HgPb$_3$Se$_2$Te$_2$ in R3m / LDA / mean atomic volume 29 A^3/atom
Ca3PCl3 in Pm-3m / r²SCAN / mean atomic volume 26 A^3/atom [lab value: volume 26.22 Å³/atom (diffraction)]
trirutile magnesium tantalate, +1.6% uniaxial strain along [110] / GGA-PBEsol / mean atomic volume 12 A^3/atom [lab value: unstrained MgTa2O6 (P42/mnm): volume 11.38 Å³/atom (diffraction)]
Ti$_3$CN$_2$ in Immm / BEEF-vdW / mean atomic volume 10 A^3/atom
quaternary Heusler SnNiCoMn in F-43m / AM05 / mean atomic volume 13 A^3/atom
AlY$_2$Cu$_3$O$_6$ in C2/m / HSE06 / mean atomic volume 13 A^3/atom
AlZn$_3$Ca$_2$ in Cm / HISS / mean atomic volume 22 A^3/atom
GaAlNb$_8$Ge$_2$ in P422 / PET-MAD-S 1.6 (machine-learned potential) / mean atomic volume 17 A^3/atom
TcRbF$_6$ in Fm-3m, +2% biaxial strain in the (110) plane / GGA-PBEsol / mean atomic volume 26 A^3/atom
arsenic(III) selenide in C2/m, +3% uniaxial strain along [100] / PET-OMat-S+D3(BJ) (machine-learned potential) / mean atomic volume 24 A^3/atom [lab value: unstrained As2Se3 (C2/m): volume 23.13 Å³/atom (diffraction)]
Cd2ICl5 in C2 / HSE06 / mean atomic volume 40 A^3/atom
Sn$_7$S$_2$Se$_2$Te$_3$ in C2/m / r²SCAN / mean atomic volume 29 A^3/atom